Computed values

BaTeS3 [Pnma, No. 62] | hybrid DFT (HSE06) | calculated widest gap near the Fermi level 2.769 eV | calculated gap between filled and empty levels 2.769 eV
PbCdS2 [P1] | HSEsol+SOC | calculated widest gap near the Fermi level 1.328 eV | calculated gap between filled and empty levels 1.328 eV
β-MgMoO4 [C2/m, No. 12] | hybrid DFT (HSE06) | calculated widest gap near the Fermi level 5.392 eV | calculated gap between filled and empty levels 5.392 eV; vs experiment: band gap 4.97 eV (single crystal, optical absorption edge)
Ga6P3As2Sb [Cm, No. 8] | r²SCAN+D3(BJ) | calculated widest gap near the Fermi level 0.765 eV | calculated gap between filled and empty levels 0.765 eV
MgCd3Hg2Te6 [P3m1], neutral Cd vacancy (site 1 of 3), 36-atom cell | hybrid DFT (HSE06) | calculated widest gap near the Fermi level 0.611 eV | calculated gap between filled and empty levels 0.000 eV | largest spin moment on one atom 0.000 μB
Ga3AlSeTe5 [Cm], Bi substituting for Te (site 2 of 5), 1 in 15 | hybrid DFT (HSE06) (remark: doubtful: a missing or small moment may come from starting with too little spin, or none) | calculated widest gap near the Fermi level 1.366 eV | net spin moment of the cell 0.000 μB | largest spin moment on one atom 0.000 μB
LiSc2BiO6 [R3], Sb substituting for Bi, 14.3% Sb | r²SCAN+D3(BJ) | calculated widest gap near the Fermi level 2.651 eV | calculated gap between filled and empty levels 2.651 eV
HMnNiO3 [Cmc21, No. 36] | hybrid DFT (HSE06) | calculated widest gap near the Fermi level 3.591 eV | calculated gap between filled and empty levels 3.591 eV | largest spin moment on one atom 3.453 μB